Simulation summary

| Formula | Space group | Method | Volume [Å³ per atom] | experiment |
|---|---|---|---|---|
| AgTe3 | P21/c | r2SCAN | 35 | AgTe3 (R3m): volume = 28.44 Å³/atom (diffraction) |
| Bi$_2$BrF$_6$Rb | C2/m | r²SCAN+rVV10 | 18 | - |
| BaFRhS | P4/nmm | PBE | 20 | - |
| NaAlSiS4 | I-4 | PBE | 23 | - |
| C$_4$MoNbTiV | P3m1 | r2SCAN | 10 | - |
| PTiV | Pnma | r2SCAN | 13 | - |
| BCs$_3$LiS$_4$ | P$\bar{1}$ | PBE | 34 | - |
| AuCs$_5$Te$_2$ | C2/c | PBE | 65 | - |